formula & symmetry & case & method & remark & top optical phonon [cm⁻¹] & lab value \\
\hline
InAl$_3$P$_3$As & P3m1 & - & DFT-r2SCAN & without LO-TO splitting & 457 & - \\
SrIrSn & P4/nmm & - & DFT-HSE06 & without LO-TO splitting & 189 & - \\
Sn$_4$GeS$_4$Se$_6$ & P3m1 & - & r2SCAN+D3(BJ) & without LO-TO splitting & 338 & - \\
Na$_3$IF$_2$ & P$\bar{3}$m1 & - & SOGGA11 & without LO-TO splitting & 277 & - \\
CoPt$_3$Al$_4$ & R3 & under an applied pressure of 1.5 GPa & DFT-r2SCAN & without LO-TO splitting & 377 & - \\
MgAgZn$_2$ & I4/mmm & - & DFT-PBEsol & without LO-TO splitting & 254 & - \\
TiNbCN & P2$_1$/m & - & DFT-PBEsol & without LO-TO splitting & 679 & - \\
Sc$_3$VO$_4$Br$_4$ & Fmm2 & under an applied pressure of 3 GPa & CHGNet 0.3.0+D3(BJ) (machine-learned potential) & without LO-TO splitting & 605 & - \\
TaNb$_2$Sb$_3$ & Imm2 & under an applied pressure of 6 GPa & DFT-PBEsol & without LO-TO splitting & 264 & - \\
BaCaLi$_2$Zn$_2$ & P$\bar{3}$m1 & - & DFT-PBEsol & without LO-TO splitting & 309 & - \\
FeRhCoSi & F$\bar{4}$3m & - & DFT-r2SCAN & without LO-TO splitting & 293 & - \\
wurtzite InP & P6$_3$mc & -0.75% uniaxial deformation along [1$\bar{1}$00] & DFT-PBEsol & without LO-TO splitting & 327 & unstrained InP (zinc blende, F-43m): highest zone-centre phonon 302 cm⁻¹ (confocal micro-Raman) \\
RuRh4Al5 & P4/mmm & - & DFT-PBEsol & without LO-TO splitting & 409 & - \\
Ga$_2$SeS & R3m & - & r2SCAN+D3(BJ) & without LO-TO splitting & 349 & GaSe0.5S0.5 (alloy, layered hexagonal, P63/mmc): highest zone-centre phonon 340 cm⁻¹ (Raman spectroscopy) \\
Ba2InTaO6 & Fm-3m & - & DFT-PBEsol & without LO-TO splitting & 812 & - \\
AgGa$_3$As$_2$Se$_2$ & P$\bar{4}$m2 & - & optB88-vdW & without LO-TO splitting & 263 & - \\
In4As2NP & Cm & at 0.5 GPa & DFT-r2SCAN & without LO-TO splitting & 462 & - \\
Zn$_2$GaAl & C2/m & under an applied pressure of 16 GPa & DFT (LDA) & without LO-TO splitting & 336 & - \\
VRh & Pm$\bar{3}$m & - & PET-OMat-S (machine-learned potential) & without LO-TO splitting & 87 & - \\
ZrAu$_4$ & I4/m & - & PET-OMat-S (machine-learned potential) & without LO-TO splitting & 160 & - \\
CdHgZn$_2$Te$_4$ & P3m1 & - & PET-OMat-S (machine-learned potential) & without LO-TO splitting & 172 & - \\
AgPbF$_6$ & P$\bar{1}$ & - & DFT-HSE06 & without LO-TO splitting & 544 & - \\
CaF2-type PtGa$_2$ & - & -1% uniaxial deformation along [001] & SevenNet-0 (machine-learned potential) & without LO-TO splitting & 139 & - \\
LuCuSi & P6$_3$/mmc & - & DFT-HSE06 & without LO-TO splitting & 339 & - \\
Y$_2$ZnPt$_3$ & R$\bar{3}$m & lattice fixed to that of Y$_2$ZnNi$_3$ & DFT-r2SCAN & without LO-TO splitting & 326 & - \\
Bi$_4$O$_2$S$_2$TeSe & Cm & - & rVV10 & without LO-TO splitting & 495 & - \\
Na$_2$AlGaS$_4$ & I$\bar{4}$2m & - & DFT-PBEsol & without LO-TO splitting & 453 & - \\
Hf$_3$TiSn$_2$ & Fmm2 & lattice fixed to that of Hf$_3$TiGe$_2$ & DFT-r2SCAN & without LO-TO splitting & 346 & - \\
PdCuPO & P4/nmm & - & MACE-MPA-0 (machine-learned potential) & without LO-TO splitting & 457 & - \\
Ba$_2$Mg$_2$As$_2$O & I4/mmm & - & DFT-PBEsol & without LO-TO splitting & 381 & - \\
Pb$_2$GeSn & P3m1 & - & PET-OMat-S (machine-learned potential) & without LO-TO splitting & 162 & - \\
InSc$_2$AlSb$_4$ & R3m & - & SevenNet-0 (machine-learned potential) & without LO-TO splitting & 261 & - \\